Calculated properties

- monoclinic ZnCd₅Se₄Te₂ (#8), neutral selenium vacancy (site 1 of 4), periodic cell with 36 atoms: HSE theoretical widest gap in the density of states around EF 1.777 eV, theoretical energy gap between occupied and unoccupied states 1.777 eV
- cubic AlW₄Se₈ (#216), chlorine dopant on a selenium site (4-fold site), substituted fraction x = 1/16: r²SCAN (remark: doubtful: the cell's symmetry or starting geometry may have kept it from a lower structure) substitution energy E_sub -0.07 eV
- cubic AlCo₃ (#225): EAM (force field) volume per atom 10.8 Å³/atom
- hexagonal ordered TaAs₀.₄P₀.₆ (#187), antimony dopant on a phosphorus site (site 2 of 2), substituted fraction x = 1/9: PET-OMat-S (machine-learned potential) substitution energy E_sub 2.81 eV
- tetragonal CoLaGe₃ (#107): MACE-MPA-0 (machine-learned potential) volume per atom 18.9 Å³/atom [expt.: volume 18.67 Å³/atom (diffraction)]
- hexagonal Mn₅MgSe₆ (#189): BLYP magnetization M 2.08 Bohr magnetons per atom
- hexagonal AlCrTi₄N₂ (#187), neutral chromium on the aluminum site, periodic cell with 32 atoms: HSE12s (remark: doubtful) total spin moment ms of the cell 14.51 μB
- orthorhombic Nb₃HfCN₂ (#44), (1 0 0) facet, 11.0 Å thick film: HSE density of states within about 0.2 eV of the Fermi energy 0.366 states/eV per atom